NiCu2Zn (space group P4/mmm) was studied in LDA, where its lattice constant a equals 3.493 Å, its cell parameter along the c axis equals 3.597 Å, its density ρ equals 9.501 g/cc and its mean nearest-neighbor separation equals 2.470 Å. As measured, it has a = 3.635, c = 3.635 Å (diffraction).

ordered AlSb0.5As0.5 (space group #115) was studied in RPBE, where its volume per atom equals 27.3 Å³/atom.

Within r2SCAN+rVV10, TaN (space group P63/mmc) is found to have a D(E) averaged from about 0.2 eV below to about 0.2 eV above EF of 0.237 states/eV per atom.

smithsonite (ZnCO3) (space group R-3c) was studied in PBE0@PBE, where its calculated VBM–CBM gap equals 6.45 eV.

InC (space group Fm-3m) was studied in r²SCAN, where its volume per atom equals 13.8 Å³/atom.

Within TPSS, Zn3Ga2O6 (space group #160) is found to have an electron band mass of 0.17 m0.

Within PBE, rock-salt ScN (+2% biaxial strain in (001), no Poisson relaxation) is found to have a min. optical phonon freq. at Γ (imag. as negative) of 218.2 cm-1.

Within LDA, NbPBr (space group #156) (with the lattice vectors of NbAsBr) is found to have a D(E) averaged from about 0.2 eV below to about 0.2 eV above EF of 1.026 states/eV per atom and an avg. Fermi velocity vF of 2.519 10⁵ m/s.